Computed values

According to DFT-r2SCAN, C40 VSi2 [P6222] (-1% biaxial strain in the (11-20) plane) has an atomic volume of 12 Å3/atom. When unstrained VSi2 (P6422) is measured, the volume is 12.82 Å³/atom (diffraction).
According to DFT-r2SCAN, BeZn$_{3}$S$_{4}$ [P-43m] has an atomic volume of 18 Å3/atom.
According to HSE03, Pt$_{2}$PdAl [Fmmm] has an atomic volume of 15 Å3/atom.
According to DFT-PBEsol, Zn$_{3}$Ru [P6$_{3}$/mmc] has an atomic volume of 13 Å3/atom. Experiment gives Zn3Ru (I4/mmm) a volume of 13.80 Å³/atom (293 K, diffraction).
At the MACE-MPA-0 (machine-learned potential) level, HfZr2O6 [Cm] shows an atomic volume of 14 Å3/atom.
At the DFT (LDA) level, SrAl [R-3m] shows an atomic volume of 34 Å3/atom.
At the vdW-DF-C09 level, Cu2InAlO4 [P2/m] shows an atomic volume of 12 Å3/atom.
According to DFT-HSE06, InNbO$_{4}$ [P2/c] (at 2 gigapascals) has an atomic volume of 12 Å3/atom. In experiments on InNbO4 (P2/c) at ambient pressure, the volume is 11.96 Å³/atom (diffraction).
According to PET-OMat-S (machine-learned potential), HfZr5Rh4Cu2 [I4mm] (+1.5% biaxial strain in the (110) plane) has an atomic volume of 18 Å3/atom.
At the DFT (LDA) level, Y$_{2}$In$_{2}$Se$_{5}$S [Cm] (-1.5% [001] uniaxial strain) shows an atomic volume of 26 Å3/atom.
At the DFT (LDA) level, Cd3Zn2Te5 [Imm2] shows an atomic volume of 31 Å3/atom.
According to DFT-PBEsol, Sr2ScBiO6 [R-3] has an atomic volume of 14 Å3/atom.